According to r²SCAN, trigonal Pt2CuAl6 [P-3m1, #164] (under an applied pressure of 4 GPa) has a density of states within about 0.2 eV of the Fermi level of 0.323 states/eV per atom. At the GGA-PBEsol level, cubic LaPb3 [Pm-3m, #221] (constrained to the LaSn3 lattice) (remark: doubtful: the k-mesh, or the interpolation on it, may be too coarse) shows a density of states within about 0.2 eV of the Fermi level of 0.655 states/eV per atom and a mean Fermi velocity of 5.353 10⁵ m/s. According to GGA-PBEsol, cubic MnAuSb [F-43m, #216] (remark: not the ground state) has a density of states within about 0.2 eV of the Fermi level of 0.469 states/eV per atom, a mean Fermi velocity of 4.544 10⁵ m/s, a spin polarisation near the Fermi level of -33.83 % and a largest spin moment on one atom of 4.125 μB. As measured, it has an ordered moment of 4.2 μB (for Mn). At the MS2 level, hexagonal Sc4CdPb [P-6m2, #187] shows a density of states within about 0.2 eV of the Fermi level of 1.266 states/eV per atom. According to rSCAN, rhombohedral LiIn [R-3m, #166] has a density of states within about 0.2 eV of the Fermi level of 0.450 states/eV per atom. At the GGA-PBE level, hexagonal Li6CSe [P-6m2, #187] (under an applied pressure of 3 GPa) shows a density of states within about 0.2 eV of the Fermi level of 0.105 states/eV per atom. According to GGA-PBEsol, trigonal Ba2HfTiSe6 [P-3m1, #164] (ε = +3% along [0001], all other strain components zero) has a density of states within about 0.2 eV of the Fermi level of 0.260 states/eV per atom, an energy relative to the unstrained cell of 6.249 meV/atom and a uniaxial stress, positive in tension of 2.586 GPa. According to WC, cubic Al [Fm-3m, #225] ((001) biaxial strain, ε = +1%) has a density of states within about 0.2 eV of the Fermi level of 0.388 states/eV per atom and a mean Fermi velocity of 14.94 10⁵ m/s. According to RPBE, hexagonal ReO3 [P6_322, #182] (+3% biaxial strain in (0001), no Poisson relaxation) has a density of states within about 0.2 eV of the Fermi level of 0.249 states/eV per atom, an energy relative to the unstrained cell of 22.35 meV/atom and a mean in-plane stress, positive in tension of 10.02 GPa. At the r²SCAN level, hcp Pb shows a density of states within about 0.2 eV of the Fermi level of 0.554 states/eV per atom, a shear modulus (Hill average) of 8.52 GPa, a Young's modulus (Hill average) of 23.99 GPa, an elastic constant C11 of 62.28 GPa, an elastic constant C12 of 40.97 GPa and an elastic constant C13 of 33.20 GPa. In the lab, Pb (Fm-3m) shows a shear modulus of 5.5 GPa (typical value). In the lab, Pb (fcc, Fm-3m) shows a Young's modulus of 16 GPa (298 K). According to GGA-PBE, Hf2ZrTi2N5 [I4/mmm] (-0.75% biaxial strain in the (001) plane) has a density of states within about 0.2 eV of the Fermi level of 0.383 states/eV per atom. At the WC level, tetragonal Ba2TaIrO6 [P4/mmm, #123] ((001) biaxial strain, ε = +4.5%) shows a density of states within about 0.2 eV of the Fermi level of 0.416 states/eV per atom. At the GGA-PBE level, LaAu [Cmcm] (+2.25% shear strain between [100] and [001]) shows a density of states within about 0.2 eV of the Fermi level of 0.758 states/eV per atom and a mean Fermi velocity of 4.274 10⁵ m/s. According to GGA-PBE, tetragonal LuNi2Ga2C [I4/mmm, #139] has a density of states within about 0.2 eV of the Fermi level of 0.461 states/eV per atom, a Drude plasma energy (mean over directions) of 4.089 eV, a Drude plasma energy (in the basal plane) of 3.934 eV, a Drude plasma energy (along c) of 4.381 eV, a resistivity times mean free path, ρλ (mean over directions) of 14.12 10⁻¹⁶ Ω m² and a resistivity times mean free path, ρλ (in the basal plane) of 15.83 10⁻¹⁶ Ω m². At the WC level, orthorhombic TaW [Cmmm, #65] shows a density of states within about 0.2 eV of the Fermi level of 0.757 states/eV per atom and a mean Fermi velocity of 6.317 10⁵ m/s. At the PW91 level, tetragonal WMo3 [P4/mmm, #123] shows a density of states within about 0.2 eV of the Fermi level of 0.579 states/eV per atom.